{"compound": "In12Mn", "space_group": "Im-3", "system": "at 2 GPa", "method": "PET-OMat-S (machine-learned potential)", "V/N [Å³/atom]": 24.7}
{"compound": "BaCu2S4", "space_group": "I41/a", "method": "r2SCAN", "V/N [Å³/atom]": 22.9}
{"compound": "CaNaAs", "space_group": "F-43m", "method": "PET-MAD-S 1.6 (machine-learned potential)", "V/N [Å³/atom]": 27.4}
{"compound": "Hf2CSe", "space_group": "P63/mmc", "system": "+1.6% biaxial strain in the (0001) plane", "method": "r2SCAN", "V/N [Å³/atom]": 16.1}
{"compound": "Mn3NbHfGe4", "space_group": "Fmm2", "method": "PBEsol", "V/N [Å³/atom]": 14.4}
{"compound": "NiFe3Si4", "space_group": "R3", "method": "PBEsol", "V/N [Å³/atom]": 10.8}
{"compound": "TiTa2Sr3O9", "space_group": "P-3m1", "system": "-0.8% uniaxial strain along [11-20]", "method": "r2SCAN+D3(BJ)", "V/N [Å³/atom]": 12.6}
{"compound": "ordered Si0.5Ge0.1Sn0.4", "space_group": "R3m", "system": "+0.5% biaxial strain in the (10-10) plane", "method": "PBEsol", "V/N [Å³/atom]": 25.9}
{"compound": "A15 PtMo3", "space_group": "Pm-3n", "method": "HSE06", "V/N [Å³/atom]": 15.3, "expt.": "volume = 15.50 Å³/atom (diffraction)"}
{"compound": "KS8", "space_group": "C2/m", "system": "at 1.5 GPa", "method": "PBEsol", "V/N [Å³/atom]": 23.3}
{"compound": "Ga2Mn2Y2B", "space_group": "C2/m", "system": "+0.5% biaxial strain in the (100) plane", "method": "HISS", "remark": "doubtful: it relaxed to a cell whose proportions differ from the given one's by over 8%", "V/N [Å³/atom]": 16.9}
{"compound": "3R-silver indium oxide", "system": "-3% biaxial strain in the (11-20) plane", "method": "PET-OMAD-S+D3(BJ) (machine-learned potential)", "V/N [Å³/atom]": 13.9, "expt.": "unstrained AgInO2 (R-3m): volume = 14.63 Å³/atom (diffraction)"}
{"compound": "Pt2TiSe3Te3", "space_group": "P3m1", "method": "rev-vdW-DF2", "V/N [Å³/atom]": 23.7}
{"compound": "Sn3Bi2Sb6", "space_group": "R3m", "system": "at 0.5 GPa", "method": "PET-MAD-S 1.6 (machine-learned potential)", "V/N [Å³/atom]": 30.8}
{"compound": "Ag9Zn", "space_group": "P4/m", "method": "PBEsol", "V/N [Å³/atom]": 16.4}
{"compound": "CuZnGa2", "space_group": "Cmcm", "system": "-1% biaxial strain in the (010) plane", "method": "r2SCAN", "V/N [Å³/atom]": 15.1}
{"compound": "HfS2Br2", "space_group": "C2/m", "method": "rev-vdW-DF2", "V/N [Å³/atom]": 26.0}
{"compound": "C6H14N2", "space_group": "P21/c", "method": "r2SCAN+D3(BJ)-ATM", "V/N [Å³/atom]": 7.6, "expt.": "volume = 8.56 Å³/atom (170 K, diffraction)"}
{"compound": "SnIn2GeO7", "space_group": "Cm", "method": "PBEsol", "V/N [Å³/atom]": 13.8}
{"compound": "NbP2 (niobium diphosphide)", "space_group": "C2/m", "system": "+3% biaxial strain in the (001) plane", "method": "r2SCAN+D3(BJ)-ATM", "V/N [Å³/atom]": 16.5}
{"compound": "MgSnPBi", "space_group": "I212121", "method": "PET-OMat-S (machine-learned potential)", "V/N [Å³/atom]": 31.2}
{"compound": "InAsF6", "space_group": "R-3", "method": "r2SCAN", "V/N [Å³/atom]": 14.9}
{"compound": "Rb2NaNF6", "space_group": "Fm-3m", "method": "r2SCAN", "V/N [Å³/atom]": 13.9}
{"compound": "ZnPo (zinc polonide)", "space_group": "F-43m", "method": "PET-MAD-S 1.6 (machine-learned potential)", "V/N [Å³/atom]": 31.6, "expt.": "volume = 31.39 Å³/atom (diffraction)"}
{"compound": "C8H7SbSe2", "space_group": "P21", "method": "rVV10", "V/N [Å³/atom]": 13.9}
{"compound": "TiCo6Pt5", "space_group": "Cmmm", "method": "PBEsol", "V/N [Å³/atom]": 12.8}
{"compound": "SnPt3S8", "space_group": "C2/m", "method": "rev-vdW-DF2", "V/N [Å³/atom]": 19.7}
{"compound": "C6H3I3", "space_group": "P212121", "system": "at 1.5 GPa", "method": "HSE06+D3", "V/N [Å³/atom]": 17.1, "expt.": "C6H3I3 (P212121) at ambient pressure: volume = 18.62 Å³/atom (161 K, diffraction)"}
{"compound": "W5Mo4", "space_group": "C2/m", "system": "-1% biaxial strain in the (001) plane", "method": "EAM (force field)", "V/N [Å³/atom]": 15.7}
{"compound": "NiSi (nickel monosilicide)", "space_group": "C2/m", "method": "HISS", "V/N [Å³/atom]": 11.6, "expt.": "NiSi (Pnma): volume = 12.09 Å³/atom (diffraction)"}
{"compound": "BiIn2Cu", "space_group": "R3m", "system": "at 1.5 GPa", "method": "PBEsol", "V/N [Å³/atom]": 23.3}
{"compound": "In3Ga2P4As", "space_group": "I-4m2", "system": "at 1.5 GPa", "method": "r2SCAN", "V/N [Å³/atom]": 23.5}